DFT results

We ran hybrid DFT (HSE06) on ordered Sn0.125Si0.375Ge0.5 [Amm2, orthorhombic] (-1.2% uniaxial strain along [010]) and found that its calculated minimum direct energy gap is 0.771 eV.
We ran DFT (r2SCAN) on L12 yttrium trialuminide and found that its density is 3.694 g/cc, its avg. NN distance rNN is 3.000 angstrom, its a-axis length is 4.242 angstrom and its average nearest-neighbor distance at the 12-coordinate Al site is 3.000 angstrom. Experiment gives YAl3 (phase not stated) a density of 3.613 g/cm³ (X-ray density).
We ran DFT-PBEsol on aurous chloride [P63mc, hexagonal] and found that its density is 8.950 g/cc, its a-axis length is 3.494 angstrom, its lattice parameter c is 8.159 angstrom and its average nearest-neighbor distance at the 4-coordinate Au site is 2.590 angstrom. Experimentally, AuCl (I41/amd) has a density of 7.8 g/cm³ (293 K, pycnometry).
When a 2D form of tungsten(IV) telluride (on the lattice of SnTe2) is calculated with HSEsol, the calculated band gap is 0.00 eV.
We ran DFT-PBE on ordered Sn0.5Ge0.25Si0.25 [R3m, rhombohedral] (+2.4% uniaxial strain along [11-20]) and found that its near-Fermi-level density of states (DOS, window half-width ≈ 0.2 eV) is 0.190 states/eV per atom, its Fermi velocity averaged over the Fermi surface is 4.882 10⁵ m/s, its E(ε) − E(0) is 2.611 meV per atom and its uniaxial stress (+ tensile, − compressive) is 1.274 GPa.
When HfZrO4 [I41/a] is calculated with DFT (r2SCAN), the a-axis length is 5.066 angstrom, the lattice parameter c is 10.40 angstrom, the density is 8.302 g/cc, the avg. NN distance rNN is 2.052 angstrom and the minimum distance from Zr to any other atom is 2.082 angstrom.
We ran DFT-PBEsol on CuZr [Cmcm] and found that its volume per atom is 16.9 Å3/atom.
We ran PET-MAD-S 1.6 (machine-learned potential) on a 2D form of germanium(IV) selenide (+1.6% biaxial strain in its plane) and found that its E(ε) − E(0) is 5.712 meV per atom and its mean in-plane 2D stress (positive = tensile) is 1.471 N/m.
When ordered Hf0.25Ti0.75N [Cmmm, orthorhombic] (+1% biaxial strain in the (001) plane) is calculated with GFN1-xTB (tight binding), the volume per atom is 9.4 Å3/atom.
We ran DFT (r2SCAN) on TaVO5 [I4mm] and found that its volume per atom is 16.9 Å3/atom. As measured, TaVO5 (Pnma) has a volume of 16.19 Å³/atom (diffraction).
When titanium rhenium selenide (TiReSe4) [P-6m2, hexagonal] is calculated with PBE+D3(BJ), the density is 7.534 g/cc, the avg. NN distance rNN is 2.533 angstrom, the a-axis length is 3.393 angstrom, the lattice parameter c is 12.15 angstrom and the average nearest-neighbor distance at the 6-coordinate Ti site is 2.545 angstrom.
When a 2D form of MoSSe (+1.5% uniaxial strain in its plane, at right angles to a shortest lattice vector, other dimensions held) is calculated with DFT-PBEsol, the effective mass of electrons is 0.50 mₑ.